Simulation summary

- AuSbAsI [R3m]: GGA-PBEsol near-Fermi-level density of states (DOS, window half-width ≈ 0.2 eV) 0.615 states/eV per atom, Fermi-surface average of v_F 5.806 10⁵ m/s
- Mn2Al2PbSi [P4mm]: MACE-MPA-0 (machine-learned potential) compression modulus 80 GPa
- Li4CoF7 [F-43m]: PET-OMat-S (machine-learned potential) lowest zone-center optical phonon frequency (negative if imaginary) 73.59 cm-1
- NaBiSn2O6 [R3], at 4 GPa: HSEsol computed direct gap E_g,dir 4.328 eV
- Cd4ZnS5 [Imm2]: PET-MAD-S 1.6 (machine-learned potential) formation energy -0.86 eV/atom
- I, sheet: rev-vdW-DF2 near-Fermi-level density of states (DOS, window half-width ≈ 0.4 eV) 0.658 states/eV per atom
- SnCdSe2, 2D sheet, +0.75% uniaxial strain along a shortest lattice vector: r²SCAN harmonic mean of the directional hole effective masses 0.674 m_0, strain energy per atom 0.195 meV atom⁻¹, uniaxial stress as force per unit width (positive for tension) 0.212 N/m
- Nb2NiSn2 [Cmce]: GGA-PBE net spin moment 0.00 μB/atom
- wurtzite GaP [P63mc]: GGA-PBE compression modulus 76 GPa; vs experiment: GaP (zincblende, F-43m): bulk modulus 88.2 GPa (ultrasonic)
- GeSiN2O [P21], -0.75% biaxial strain in the (100) plane: GGA-PBE (remark: doubtful) harmonic mean of the directional hole effective masses 1.937 m_0
- orthorhombic GdScO3: GGA-PBE lattice parameter a 5.783 Å, unit-cell parameter b 8.024 Å, unit cell dimension c 5.516 Å, ρ 6.492 g/cm³, average nearest-neighbor distance 2.143 Å, shortest Gd–neighbor distance in the first coordination shell 2.270 Å; vs experiment: a = 5.742, b = 7.926, c = 5.482 Å (diffraction, on the paper's own axes), density 6.638 g/cm³ (perovskite, from unit-cell volume)
- ordered W0.5Mo0.5S2 [Pm], +2.25% biaxial strain in the (001) plane, other dimensions held: GW (G0W0@PBEsol) computed direct gap E_g,dir 2.007 eV; vs experiment: unstrained W0.5Mo0.5S2 (alloy, P63/mmc): smallest direct gap 1.85 eV (photoluminescence)
- Ni2In-type Mn2Sn [P63/mmc], +0.5% uniaxial strain along [1-100]: GGA-PBE mean atomic volume 16.0 Å³/atom; vs experiment: unstrained Mn2Sn (P63/mmc): volume 15.48 Å³/atom (diffraction)
- KMnAl10O17 [R3m]: PBE+U formation energy -3.22 eV/atom
- ordered PtGe0.125Si0.875 [Pm], -1.5% biaxial strain in the (010) plane: r²SCAN near-Fermi-level density of states (DOS, window half-width ≈ 0.4 eV) 0.227 states/eV per atom, strain energy per atom 5.578 meV atom⁻¹, mean in-plane stress (negative in compression) -3.558 GPa
- MnTiO3 [Imma]: PBEsol+U (remark: not the ground state) net spin moment 1.00 μB/atom
- Ta3Ti2C5 [C2/m]: GGA-PBEsol near-Fermi-level density of states (DOS, window half-width ≈ 0.2 eV) 0.309 states/eV per atom
- AlB2-type MgB2 [P6/mmm], +1.5% uniaxial strain along [1-100]: GGA-PBE (remark: without LO-TO splitting) highest-frequency Γ mode without LO–TO splitting 686 cm-1
- ordered Hf0.75Zr0.25O2 [Amm2]: r2SCAN+rVV10 mean atomic volume 11.0 Å³/atom
- BiInSe3, sheet, -0.8% biaxial strain in its plane: HSE06@PBE (remark: doubtful) electron affinity (EA) 4.77 eV
- KMgH3 [Pm-3m], -0.75% biaxial strain in the (001) plane: GGA-PBEsol mean atomic volume 12.4 Å³/atom; vs experiment: unstrained KMgH3 (Pm-3m): volume 13.04 Å³/atom (diffraction)
- cubic perovskite CsCdF3 [Pm-3m]: PBE+U mean atomic volume 19.0 Å³/atom
- ordered Sc0.5In0.5N [Pmmm]: GGA-PBEsol (remark: doubtful) harmonic mean of the directional hole effective masses 0.452 m_0
- CuSn4 [Ccce], +1.5% biaxial strain in the (010) plane: GGA-PBEsol (remark: doubtful) near-Fermi-level density of states (DOS, window half-width ≈ 0.2 eV) 0.498 states/eV per atom
- Mg2CdZnSe4 [P4/mmm], -0.75% biaxial strain in the (110) plane: GGA-PBEsol mean atomic volume 20.2 Å³/atom
- CuMnSb [I-4m2]: GGA-PBEsol mean atomic volume 17.8 Å³/atom
- NiHI [P63/mmc]: GGA-PBEsol lowest zone-center optical phonon frequency (negative if imaginary) -320.5 cm-1
- Ca2InVO5 [Ima2]: PBE+U maximum site-projected spin moment 1.860 Bohr magnetons
- PtFeCo [I4mm]: GGA-PBE net spin moment 1.63 μB/atom
- ordered Cs0.5Rb0.5I4 [Pc], +1% biaxial strain in the (001) plane: GGA-PBE mean atomic volume 52.6 Å³/atom
- Mn3Fe2SiC [Cmcm]: GGA-PBE formation energy -0.17 eV/atom
- InGaAlP3 [Cm]: DFT-LDA mean atomic volume 21.4 Å³/atom